rocksalt CaSe (Fm-3m) / DD-RSH-CAM / calculated smallest direct gap: 4.568 eV [observed: smallest direct gap 4.9 eV (at an unstated temperature)]
ordered K$_{0.4}$Li$_{0.6}$I (C2/m), +3.6% shear deformation between [001] and [010] / DD-RSH-CAM+SOC / calculated smallest direct gap: 5.812 eV